Computed values

[r2SCAN] SrMn₂N₃ (space group No. 63): crystallographic density D_x = 4.801 g cm⁻³, mean nearest-neighbor separation = 1.977 Å, cell parameter a = 7.458 Å, unit-cell parameter b = 9.500 Å, c = 4.677 Å, average Sr-site bond length (18 nearest neighbors) = 3.174 Å
[MS-B86bl] VMnFeGa (space group No. 216), [111] axis strained uniaxially by +2.4% (remark: doubtful): magnetization M = 0.25 μB/atom [experiment: unstrained VMnFeGa (alloy, disordered L2_1-type Heusler, Fe/Mn mixed 50:50, Fm-3m): saturation moment per atom 0.23 μB (5 K, isothermal magnetization)]